{"formula": "ZnB2C8N8", "case": "neutral C vacancy (site 2 of 2) in a sheet, 19-atom cell", "xc": "PBEsol", "net μ_spin per cell [Bohr magnetons]": 2}
{"formula": "Ti2CoAl", "sg": "R3m", "case": "(11-20) surface plane, 4.3 Å thick", "xc": "EAM (force field)", "surface energy per unit area [J/m^2]": 1.52}
{"formula": "In3GaN4", "sg": "I-42m", "case": "Sn substituting for In (site 2 of 2), 16.7% Sn-doped", "xc": "r2SCAN", "lattice parameter a [Å]": 4.879, "cell parameter along the c axis [Å]": 9.797, "mean dopant-site bond length (CN = 4) [Å]": 2.129, "lattice volume change on a per-atom basis [%]": 0.973}
{"formula": "Sc2GeSb2Te7", "sg": "P-3m1", "case": "As substituting for Te (next to 3 Sc), 1/21 substitution", "xc": "HSE06", "remark": "doubtful: it includes the strain energy of another functional's geometry", "substitutional energy [eV]": 1.51}
{"formula": "Pt5Cu7", "sg": "C2/m", "case": "(010) surface, 4.0 Å film", "xc": "r2SCAN", "avg. NN distance rNN [Å]": 2.535, "slab thickness between the outermost nuclei [Å]": 2.632, "shortest nearest-neighbor distance [Å]": 2.492}
{"formula": "Mg3La4", "sg": "Cmmm", "case": "Sn substituting for Mg, 1/12 substitution", "xc": "PBEsol", "substitutional energy [eV]": -1.70}
{"formula": "Y3Ag2Al", "sg": "P4/mmm", "case": "Pb substituting for Ag, 1/8 substitution", "xc": "MACE-MPA-0 (machine-learned potential)", "substitutional energy [eV]": -0.25}
{"formula": "CeAgGe", "case": "(11-20) film, about 9 Å thick", "xc": "PBEsol", "remark": "doubtful", "magnetic moment [μ_B/atom]": 0.33}
{"formula": "chalcopyrite silver gallium selenide", "experimental value": "formation enthalpy = -239.4 kJ/mol (298 K, EMF)", "xc": "r2SCAN", "enthalpy of formation [eV/atom]": -0.54}
{"formula": "VMo2B2", "sg": "P4/mbm", "case": "(101) surface plane, 6.9 Å thick", "xc": "PET-OMAD-S (machine-learned potential)", "surface energy per unit area [J/m^2]": 3.71}
{"formula": "HfPdSi", "sg": "Pnma", "case": "(001) surface plane, 3.8 Å thick", "xc": "r2SCAN", "work function [eV]": 3.55}
{"formula": "RbZn4P3", "sg": "R-3m", "xc": "r2SCAN", "lattice parameter a [Å]": 4.025, "cell parameter along the c axis [Å]": 35.24}
{"formula": "HfAlC2", "sg": "P4/mmm", "case": "(110) surface plane, 11.3 Å thick", "xc": "r2SCAN+SOC", "density of states within about 0.2 eV of the Fermi energy [states/eV per atom]": 0.570}
{"formula": "CaMg2PBi", "sg": "P3m1", "xc": "PET-OMAD-S+D3(BJ) (machine-learned potential)", "elastic tensor component C44 [GPa]": 40.72, "Poisson's ratio νH in the Hill approximation": 0.237, "polycrystalline P-wave velocity [km/s]": 4.504, "vt (polycrystal) [km/s]": 2.644, "Debye temperature ΘD from the average sound velocity [K]": 302.9}
{"formula": "Cs2N3Br", "sg": "P4/mbm", "case": "(100) surface plane, 12.5 Å thick", "xc": "WC", "E_vac − E_CBM [eV]": 1.17}
{"formula": "In3GaTeSe2S", "sg": "P2/m", "xc": "rev-vdW-DF2", "enthalpy of formation [eV/atom]": -0.44}
{"formula": "RhCo8S8", "sg": "I4/mmm", "case": "N substituting for S (5-fold site), 1/16 substitution", "xc": "HSE06", "remark": "doubtful: this method may have relaxed the cell to another structure than the given one", "substitutional energy [eV]": 2.81}
{"formula": "NaZr2AsTe2", "sg": "R-3m", "xc": "PBEsol", "density of states within about 0.4 eV of the Fermi energy [states/eV per atom]": 0.306}
{"formula": "Ga2GeO5", "sg": "Cmcm", "case": "(010) surface plane, 9.8 Å thick", "xc": "HSE06", "ionization potential (IP) [eV]": 9.00}
{"formula": "Hf4MoC3N2", "sg": "R-3m", "case": "neutral C vacancy (next to 6 Hf), 30-atom cell", "xc": "PBEsol", "density of states within about 0.4 eV of the Fermi energy [states/eV per atom]": 0.307}
{"formula": "HoPd2Si2", "sg": "I4/mmm", "experimental value": "a = 4.16, c = 10.022 Å (diffraction)", "xc": "PBEsol", "lattice parameter a [Å]": 4.097, "cell parameter along the c axis [Å]": 9.933, "mass per unit volume [g/cc]": 8.646, "avg. NN distance rNN [Å]": 2.528, "shortest nearest-neighbor distance [Å]": 2.323}
{"formula": "TiAg4", "sg": "I4/m", "case": "(100) surface, 12.8 Å film", "xc": "EAM (force field)", "surface energy per unit area [J/m^2]": 1.23}
{"formula": "Si3Ge2Sn", "sg": "Cm", "case": "Bi substituting for Sn (next to 4 Ge), 1 in 6", "xc": "r2SCAN", "theoretical E_gap (HOMO-LUMO) [eV]": 0.000}
{"formula": "Mn6Co5Ni", "sg": "Immm", "xc": "HISS", "density of states within about 0.4 eV of the Fermi energy [states/eV per atom]": 0.503, "spin polarization around the Fermi energy [%]": -65.64, "largest local spin magnetic moment μ_spin [Bohr magnetons]": 3.758}
{"formula": "MgCd2S3", "sg": "Cm", "case": "neutral Mg vacancy (site 2 of 2), simulation box of 36 atoms", "xc": "r2SCAN", "theoretical width of the largest electronic gap close to EF [eV]": 2.108, "theoretical E_gap (HOMO-LUMO) [eV]": 0.000}
{"formula": "AuAg3", "sg": "C2/m", "case": "(010) surface, 7.2 Å film", "xc": "PET-OMat-S (machine-learned potential)", "surface energy per unit area [J/m^2]": 0.88}
{"formula": "In2PSb", "sg": "P3m1", "case": "Ge substituting for P, 1/9 substitution", "xc": "PBEsol", "density of states within about 0.4 eV of the Fermi energy [states/eV per atom]": 0.141}
{"formula": "Au4InP10", "sg": "R3m", "case": "neutral Au vacancy (3-fold site), simulation box of 30 atoms", "xc": "r2SCAN-L", "density of states within about 0.4 eV of the Fermi energy [states/eV per atom]": 0.313}
{"formula": "Ta2Mn", "sg": "I4/mmm", "case": "neutral Mn vacancy, simulation box of 27 atoms", "xc": "HSE06", "density of states within about 0.4 eV of the Fermi energy [states/eV per atom]": 0.358}
{"formula": "15R-silicon carbide", "case": "Zn substituting for Si (site 3 of 5), 1/35 substitution", "xc": "MS1", "remark": "doubtful: it includes the strain energy of another functional's geometry", "substitutional energy [eV]": 4.73}
{"formula": "Ta3V3Rh2", "sg": "R32", "xc": "r2SCAN+SOC", "density of states within about 0.2 eV of the Fermi energy [states/eV per atom]": 0.658}
{"formula": "Mg3Y3Ir2Zn", "sg": "P31m", "case": "La substituting for Y, 1/9 substitution", "xc": "PBEsol", "density of states within about 0.4 eV of the Fermi energy [states/eV per atom]": 0.635}